Calculated properties

GFN1-xTB (tight binding) predicts that GaAl₂BP₄ (P3m1) (+1.5% biaxial strain in the (0001) plane) has a cell volume per atom of 20 Å3/atom.
PET-OMat-S (machine-learned potential) gives CaSnP2 (I-42d) (remark: doubtful: the cell is unstable against strain in DFT) an elastic stiffness constant C11 of 107.5 GPa, an elastic stiffness constant C12 of 39.96 GPa, an elastic stiffness constant C13 of 31.95 GPa, an elastic stiffness constant C33 of 23.08 GPa and an elastic stiffness constant C44 of 21.23 GPa.
MEAM (force field) predicts that V (Pm3̄n) has a cell volume per atom of 14 Å3/atom. Experimentally, V (Im-3m) has a volume of 13.85 Å³/atom (diffraction).
DFT-HSE06 gives AuInSn₂ (P4mm) (remark: doubtful: it relaxed to a cell whose proportions differ from the given one's by over 8%) a lowest Γ-point phonon frequency excluding acoustic modes (imaginary reported as negative) of 13.50 1/cm.
DFT-r2SCAN predicts that Ba₂CoGa (R3m) (+1% uniaxial strain along [11-20]) has a lattice constant a of 4.276 angstrom, a c-axis lattice parameter of 26.78 angstrom, a ρ of 4.697 g/cm3, an average nearest-neighbour interatomic distance of 2.871 angstrom, a shortest Co nearest-neighbour distance of 2.468 angstrom and a maximum first-shell bond length around cobalt of 2.486 angstrom.
MS2 predicts that Sr₂AuP (R3m) (remark: doubtful: it includes the strain energy of another functional's geometry) has an energy difference ΔE with respect to the Fm3̄m phase of 55.13 meV per atom.
DFT-r2SCAN predicts that CaZn4Se4Te (Imm2) has a theoretical minimum direct band gap of 1.564 eV.
optB86b-vdW gives Ta₅Rh (P4/mmm) (+2% biaxial strain in the (001) plane) an average DOS within approximately ±0.2 eV of the Fermi level of 0.814 states/eV per atom, a strain energy of 12.29 meV per atom and a mean in-plane normal stress in the tension-positive convention of 5.672 GPa.
PET-OMAD-S+D3(BJ) (machine-learned potential) predicts that LiHfRhPb (F-43m) has a longitudinal sound velocity vl (polycrystalline) of 4.112 km s⁻¹, a polycrystalline transverse sound velocity of 2.107 km s⁻¹ and a Debye temperature from elastic wave velocities of 277.6 K.
DFT-PBEsol gives AgAl₇ (P2/m) a bulk modulus K of 88 GPa.
r2SCAN+rVV10 predicts that HfZrSnSe₆ (R3) has a lattice constant a of 6.578 angstrom, a c-axis lattice parameter of 18.76 angstrom, a ρ of 6.108 g/cm3 and an average nearest-neighbour interatomic distance of 2.685 angstrom.
GFN1-xTB (tight binding) predicts that Pb₆HgSTe₆ (R3m) has a G_Hill of 43.35 GPa, a Hill-averaged Young's modulus of 112.8 GPa, an elastic stiffness constant C11 of 153.0 GPa, an elastic stiffness constant C12 of 46.28 GPa, an elastic stiffness constant C13 of 83.24 GPa and an elastic stiffness constant C33 of 115.7 GPa.
DFT-PBEsol predicts that ordered BaS₀.₂Se₀.₈ (Immm) (remark: doubtful) has a conduction-band effective mass of 0.41 m_e.
vdW-DF-cx predicts that rock-salt PbSe (Fm3̄m) (+0.5% biaxial strain in the (110) plane) has a lowest Γ-point phonon frequency excluding acoustic modes (imaginary reported as negative) of 57.48 1/cm.
SOGGA predicts that CsBi₂F₇ (Cmmm) (+1.5% uniaxial strain along [001], other dimensions held) has a strain energy of 1.341 meV per atom and a longitudinal stress in uniaxial tension (+) or compression (−) of 2.059 GPa.
PET-MAD-S 1.6 (machine-learned potential) predicts that K₂HgSe (Fm3̄m) has a formation energy of -0.9 eV per atom.
PET-OMat-S (machine-learned potential) gives V4NbB4 (I4/m) a lowest Γ-point phonon frequency excluding acoustic modes (imaginary reported as negative) of 171.6 1/cm.
rev-vdW-DF2 gives BSe (P3̄m1) (remark: without LO-TO splitting) a highest Γ-point phonon frequency of 1027 1/cm.
WC+SOC gives Mg₂PdAg (Fm3̄m) an average DOS within approximately ±0.2 eV of the Fermi level of 0.330 states/eV per atom and an avg. Fermi velocity vF of 10.94 10⁵ m/s.
DFT-HSE06 predicts that chalcopyrite GaAlAs2 (I-42d) has a theoretical bandgap energy of 2.1 eV.
sX-LDA predicts that Zr4O (Pm-3m) has an average DOS within approximately ±0.2 eV of the Fermi level of 0.636 states/eV per atom.
DFT-r2SCAN gives Sc2PdRh (P4/mmm) a cell volume per atom of 17 Å3/atom.
r2SCAN+SOC gives ordered PbSe₀.₂Te₀.₈ (R3̄m) (remark: doubtful: the gap is so narrow that the bands may be crossed or inverted) a theoretical bandgap energy of 0.1 eV.
DFT-HSE06 predicts that MgPd₅As (P4/mmm) has an average DOS within approximately ±0.2 eV of the Fermi level of 0.210 states/eV per atom.
DFT-HSE06 predicts that Cd₄Zn₂STe₅ (P3m1) has a theoretical minimum direct band gap of 1.032 eV and a mh* (harmonic average over directions) of 0.279 m_e.
SevenNet-0 (machine-learned potential) gives La₃SnO (Pm3̄m) (+0.8% biaxial strain in the (001) plane) a cell volume per atom of 26 Å3/atom.
DFT-PBEsol predicts that CuAuMnGeSe₄ (I4̄) has a polycrystalline Poisson's ratio ν (Hill average) of 0.388.
DFT-r2SCAN predicts that BaYSb (P4/nmm) has a bulk modulus K of 28 GPa.
optB88-vdW predicts that ordered Sn₀.₅Ge₀.₂₅Si₀.₂₅ (Pmm2) (at 2 GPa) has an average DOS within approximately ±0.2 eV of the Fermi level of 0.058 states/eV per atom.
DFT-PBEsol gives CdHgZn6Se8 (P3m1) (remark: doubtful) a Tr(κL)/3 at room temperature of 2.445 W/(m K), a c-axis lattice thermal conductivity at room temperature of 1.141 W/(m K) and a mean phonon thermal conductivity κph at room temperature, excluding phonon-isotope scattering of 2.526 W/(m K).
DFT-HSE06 predicts that ordered CaSn₀.₅Ge₀.₅Se₂ (P2/m) (-1.5% biaxial strain in the (001) plane) has a cell volume per atom of 25 Å3/atom.
PET-OMAD-S (machine-learned potential) gives Hf2TaC2N (I4mm) a cell volume per atom of 11 Å3/atom.